Simulation summary

SnTiZr(100) surface (I4/mmm), slab thickness = 7.9 Å by r2SCAN -> computed band gap 0.00 eV
Co₃FeNi₂(110) surface (C2/m), slab thickness = 9.6 Å by HSE12s -> computed band gap 0.00 eV
La3Cu4P4O2 (I4/mmm) by HSE06 -> computed band gap 0.00 eV
Pd₆TaZn (P4/mmm) by HSE06 -> computed band gap 0.00 eV
Ag2CdP2S6 (C2/c), sheet, 2 layers by rVV10 -> computed band gap 1.63 eV [experimental value: bulk Ag2CdP2S6 (C2/c): band gap = 2.49 eV (298 K, diffuse reflectance)]
La6RuSn2 (P-62m) by HSE06 -> computed band gap 0.00 eV
IrB (iridium monoboride), slab model of the (100) surface, roughly 8 Å in thickness, outermost Ir sites occupied by Co by PBEsol -> computed band gap 0.00 eV
In₂S₃ (diindium trisulfide) (Fddd), (010) surface, slab thickness = 8.0 Å by HISS -> computed band gap 2.21 eV [experimental value: bulk In2S3 (beta, tetragonal, I41/amd): band gap = 2.0 eV (single crystal, optical absorption)]
PRu₂SiSr(100) surface (I4mm), slab thickness = 8.2 Å by BEEF-vdW -> computed band gap 0.00 eV
SiS (silicon(II) sulfide) (Cmc2₁) by HSE06 (remark: doubtful: a label or description may not fit the structure that was computed) -> computed band gap 0.77 eV
Cl₆CrNaTl₂(112̄0) surface (P3̄m1), slab thickness = 13.8 Å by r2SCAN -> computed band gap 2.45 eV
B₂CY(100) surface (Pbam), slab thickness = 10.0 Å by HSE12s -> computed band gap 0.00 eV